At the WC level, FeSi2 (Fm-3m) shows an electronic density of states near the Fermi level (within about 0.2 eV) of 0.864 states/eV per atom and a mean Fermi velocity ⟨v_F⟩ of 4.185 10⁵ m/s.
According to PBEsol, the Si_{Ni} defect in D011 nickel trialuminide (1 of 8 replaced) (remark: doubtful) has a substitution energy E_sub of 2.31 eV.
According to PET-OMat-S (machine-learned potential), Zr5Ti3Au2Ag2 (Imm2) has a volume per atom of 19.9 Å³/atom.
At the r2SCAN level, Mn4FeGe3 (P-31m, #162) shows an electronic density of states near the Fermi level (within about 0.4 eV) of 0.413 states/eV per atom, a spin polarisation of the electronic states near the Fermi level of -18.89 % and a largest single-site spin moment (m_max) of 3.553 μ_B.
At the r2SCAN level, TiNbCoSi2 (C2/m, #12) shows a density of 6.140 g cm⁻³, a nearest-neighbor distance averaged over all atoms of 2.358 angstrom, a lattice parameter a of 9.530 angstrom, a b lattice parameter of 3.703 angstrom, a cell length c of 8.924 angstrom and a lattice parameter β (conventional cell) of 118.5 deg.
At the rev-vdW-DF2 level, a sheet of Ga6Te4SeS (Cm, #8) (number of layers: 1) (remark: doubtful) shows a conduction band minimum below the vacuum level of 3.76 eV.
According to SevenNet-l3i5 (machine-learned potential), the (110) surface of Al2SbBi (I-42d) (13.3 Å film) has a specific surface energy of 0.38 J m-2.
According to rev-vdW-DF2, a sheet of Sn4PtS10 (C2/m, #12) (2 ML) has an E_vac − E_VBM of 6.54 eV.
According to r2SCAN+SOC, the C_{i}^0 defect in LaZnAl (C2/m, #12) (simulation box of 24 atoms) has an electronic density of states near the Fermi level (within about 0.4 eV) of 0.464 states/eV per atom.
At the r2SCAN level, the V_{Mg}^0 defect (site 1 of 3) in CsMg3CdAs3 (Pmm2, #25) (32-atom simulation cell, with respect to the elemental phases) shows an energy of formation of 3.28 eV.
At the r2SCAN level, Ge7Sb (R3m, #160) shows a ΔH_f of 0.39 eV per atom.
According to BLYP, a (001)-oriented Pd8AuIn2 surface (Immm, #71) (d_slab = 12.0 Å) has an electronic density of states near the Fermi level (within about 0.2 eV) of 0.686 states/eV per atom.
At the r2SCAN+D3(BJ)-ATM level, Ca2BiF (P2_1/c, #14) shows a calculated bandgap energy of 1.50 eV.
According to mBJ, the Sb_{S} defect (6-fold site) in Mg6ZrS8 (I4/mmm, #139) (1 of 16 replaced) (remark: doubtful) has a net magnetic moment of the simulation cell (spin only) of 0.333 μ_B and a largest single-site spin moment (m_max) of 0.102 μ_B.
At the N12 level, a neutral Zn vacancy (next to 1 Se and 3 Te) in Cd5Zn2Se3Te4 (R3m) (42-atom cell, from the pure elements) (remark: doubtful: it includes the strain energy of another functional's geometry) shows an energy of formation of 2.63 eV.
According to LDA, a (10-10)-oriented CaScSe2 surface (R-3m, #166) (d_slab = 6.8 Å) (remark: doubtful: it includes the strain energy of another functional's geometry) has a specific surface energy of 1.26 J m-2.
According to vdW-DF3-opt1, the V_{Se}^0 defect (site 5 of 5) in a sheet of TiSn4Se10 (simulation box of 30 atoms) has a work function Φ of 5.34 eV.
According to r2SCAN, Fe2Co3Ni3 (P-1, #2) has a total magnetic moment per atom of 1.65 μB/atom.
According to r2SCAN, the V_{Pd}^0 defect (site 1 of 3) in SrPd12 (Immm, #71) (simulation box of 26 atoms) has an average nearest-neighbor outward relaxation at the defect site of -0.063 angstrom and a largest atomic shift in the host crystal of 0.143 angstrom.
At the rVV10+U level, the H_{i}^0 defect in UCu2P2O10 (C2/m, #12) (simulation box of 30 atoms) (remark: doubtful) shows a net magnetic moment of the simulation cell (spin only) of 0.029 μ_B and a largest single-site spin moment (m_max) of 0.541 μ_B.
At the HSE06 level, the H_{i}^0 defect in TiCo2Al2 (I4/mmm, #139) (simulation box of 25 atoms) (remark: doubtful) shows a net magnetic moment of the simulation cell (spin only) of 16.74 μ_B.
According to r2SCAN+D3(BJ), Ga2Se3 (C2/m) has a lattice parameter a of 13.46 angstrom, a b lattice parameter of 3.687 angstrom and a cell length c of 10.20 angstrom.
At the r2SCAN level, PtCu5 (P4/mmm, #123) shows a K_0 of 138 GPa.
At the optB88-vdW level, Co3Ni2Cu5 (P3m1, #156) shows an electronic density of states near the Fermi level (within about 0.4 eV) of 0.756 states/eV per atom, a spin polarisation of the electronic states near the Fermi level of -50.35 % and a largest single-site spin moment (m_max) of 1.631 μ_B.
At the PBEsol level, Au2Cu13 (P-1, #2) (remark: without LO-TO splitting) shows a maximum zone-center phonon frequency (no LO-TO splitting) of 237 cm⁻¹.
At the HSE06+D3(BJ) level, Br substituting for Se in TaW3S6Se2 (Pmm2) (1 in 4) (remark: doubtful: it includes the strain energy of another functional's geometry) shows a substitution energy E_sub of -0.27 eV.
According to r2SCAN, Sc4AuSe3 (P2/c, #13) has a lattice parameter a of 6.845 angstrom, a b lattice parameter of 7.789 angstrom, a cell length c of 6.619 angstrom, a density of 6.118 g cm⁻³, a nearest-neighbor distance averaged over all atoms of 2.730 angstrom and a lattice parameter β (conventional cell) of 109.3 deg.
At the optB88-vdW level, the (11-20) surface of Ba6IrPt (R-3) (11.4 Å film) shows a work function Φ of 2.39 eV.
According to PBEsol+DMFT, a (110) film of Fe5CoNi4 (thickness ≈ 8 Å, indexed as {310} in the underlying tetragonal cell) has a largest screened d-shell local moment in the paramagnetic phase of 2.737 μ_B and a largest instantaneous d-electron local moment of 2.886 μ_B.
At the r2SCAN+SOC level, a (110)-oriented CaMgAu2 surface (P4/mmm, #123) (d_slab = 9.7 Å) shows a calculated bandgap energy of 0.00 eV.
At the r2SCAN level, a (010)-oriented ScBiS2 surface (C2/c, #15) (d_slab = 7.3 Å) shows a nearest-neighbor distance averaged over all atoms of 2.548 angstrom, a slab thickness between the outermost nuclei of 5.736 angstrom and a shortest interatomic distance of 2.428 angstrom.
According to HSE06, the Al_{Li} defect in ilmenite-type LN (1 of 8 replaced) has a calculated largest E_g near the Fermi energy of 4.093 eV, a calculated HOMO-LUMO energy gap ΔE_HL of 0.372 eV, a net magnetic moment of the simulation cell (spin only) of 2 μ_B and a largest single-site spin moment (m_max) of 0.180 μ_B. In the lab, undoped LiNbO3 (R3c) shows a band gap of 3.88 eV (UV absorption edge).